compound	symmetry	system	theory	remark	result	observed
Ti5Si	R32	-	DFT (r2SCAN)	-	formation energy from the elements -0.3 eV/atom	-
ordered CdS0.8Se0.2	#82	-	hybrid DFT (HSE06)	-	calculated direct band gap 1.950 eV	-
AgCNS	#58	Se_{N}, doped with 25% selenium	HSEsol	-	calculated widest band gap in the vicinity of the Fermi level 1.187 eV; calculated E_LUMO − E_HOMO 1.187 eV; total spin magnetic moment of the cell 1 μB; largest on-site spin moment 0.380 μB	AgCNS (C2/c): band gap = 3.4 eV (powder, nanostructure, diffuse reflectance)
SrCaHgAs2	#36	-	DFT (r2SCAN)	-	formation energy from the elements -1.1 eV/atom	-
Na2ZnFeF6	#38	-	optPBE-vdW	-	total magnetic moment per atom 0.4 μB/atom	-
AgCu4F8	#12	neutral V_{F} (site 1 of 3), 26-site supercell, all Δμ = 0 relative to the elemental phases	hybrid DFT (HSE06)	doubtful: it includes the strain energy of another functional's geometry	E_form 2.8 eV	-
Zr3PdNiCuAl3	#174	neutral Ni_{Zr}, 27-site supercell, all Δμ = 0 relative to the elemental phases	DFT (r2SCAN)	-	E_form 2.2 eV	-
ordered Mg0.5Cd0.5S0.5Se0.5	#26	P_{S}, sublattice concentration 1/8	DFT-PBEsol	-	calculated widest band gap in the vicinity of the Fermi level 1.252 eV; calculated E_LUMO − E_HOMO 0.111 eV	-
Ba2SiO2S2	#11	As_{S} (5-fold site), sublattice concentration 1/8	M05-2X	-	calculated E_LUMO − E_HOMO 3.816 eV; total spin magnetic moment of the cell 1 μB; largest on-site spin moment 0.391 μB	-
ZrTa5Mo6	#12	neutral V_{Ta} (site 3 of 3), 24-site supercell, all Δμ = 0 relative to the elemental phases	r2SCAN+SOC	doubtful: it includes the strain energy of another functional's geometry	E_form 4.9 eV	-
In2AlBSb4(010) surface	#8	t_film = 6.4 Å	DFT (r2SCAN)	-	DOS near EF (about ±0.2 eV) 0.205 states/eV per atom	-
In2AsBi	I-42d	(110) surface, 4.6 Å film	DFT-PBEsol	-	IP 4.7 eV	-
WPt5Cu4(110) surface	#123	t_film = 7.8 Å	hybrid DFT (HSE06)	-	DOS near EF (about ±0.2 eV) 0.346 states/eV per atom	-
LaCrS3	Pnma	(001) surface, 19.4 Å film	GAM	-	electron affinity 4.2 eV	-
InAu2Sb(11-20) surface	#166	t_film = 8.3 Å	DFT (r2SCAN)	-	surface energy per unit area 0.5 J/m2	-
In3Ga3PSb5	#25	neutral V_{In} (next to 4 Sb), 24 atoms per supercell	DFT (r2SCAN)	-	DOS near EF (about ±0.4 eV) 0.330 states/eV per atom	-
Fr2N2Br	#12	-	DFT (r2SCAN)	-	average volume per atom 37 A^3/atom	-
BeCdSe2	#122	-	hybrid DFT (HSE06)	-	a-axis lattice constant 5.723 Å; c-axis lattice parameter 10.81 Å; ρ 5.242 g/cm3; mean nearest-neighbor separation 2.349 Å; min. internuclear distance 2.249 Å	-
GdNbO4	C2/c	Eu substituting for Gd, 1 in 4	DFT (r2SCAN)	-	total spin magnetic moment of the cell 27 μB; largest on-site spin moment 6.750 μB	-
BaAg2HfSe4(010) surface	#23	t_film = 11.4 Å	DFT-PBEsol	-	IP 5.5 eV	-
CaLaCo4As4	#123	-	DFT (r2SCAN)	-	DOS near EF (about ±0.2 eV) 0.491 states/eV per atom; electron spin polarization in an energy window around EF -1.64 %; largest on-site spin moment 0.926 μB	-
HfTiNi2Cu2Ga2	P-4m2	neutral Ga-on-Ti antisite, 32-atom cell	DFT-PBEsol	-	DOS near EF (about ±0.4 eV) 0.471 states/eV per atom	-
Si4PN3	#12	-	hybrid DFT (HSE06)	-	formation energy from the elements -0.5 eV/atom	-
ordered InP0.5As0.25Sb0.25	#115	neutral P_{Sb}, 32-site supercell, all Δμ = 0 relative to the elemental phases	DFT (r2SCAN)	-	E_form -0.4 eV	-
Ti3Nb2Ru6Al	#25	-	DFT (LDA)	doubtful: the average over energy may be far from the value at the Fermi level itself, and can even change the other way	DOS near EF (about ±0.4 eV) 0.557 states/eV per atom	-
Hf3CuZn8	#8	neutral V_{Zn} (site 1 of 4), 36 atoms per supercell	hybrid DFT (HSE06)	-	DOS near EF (about ±0.4 eV) 0.474 states/eV per atom	-
BaGaSbF	P4/nmm	(100) surface, 4.8 Å film	DFT-PBEsol	-	surface energy per unit area 0.5 J/m2	-
Ti2PSe2	#166	2D form, 2-layer-thick film	r2SCAN+D3(BJ)	-	calculated E_gap 0.0 eV	-
Ba2CoB2O6(100) surface	#12	t_film = 8.3 Å	PBEsol+DMFT	not the ground state	calculated E_gap 4.4 eV	-
Sn2SiGe3	#25	P_{Ge} (next to 2 Ge and 2 Si), sublattice concentration 1/12	MACE-MPA-0 (machine-learned potential)	-	substitutional energy 0.1 eV	-
Pb4Cd3S5Te2	#1	neutral V_{S} (site 4 of 5), 28-site supercell, all Δμ = 0 relative to the elemental phases	DFT (LDA)	doubtful: it includes the strain energy of another functional's geometry	E_form 2.3 eV	-
InAlO3(100) surface	#62	t_film = 7.9 Å	hybrid DFT (HSE06)	-	electron affinity 4.4 eV	-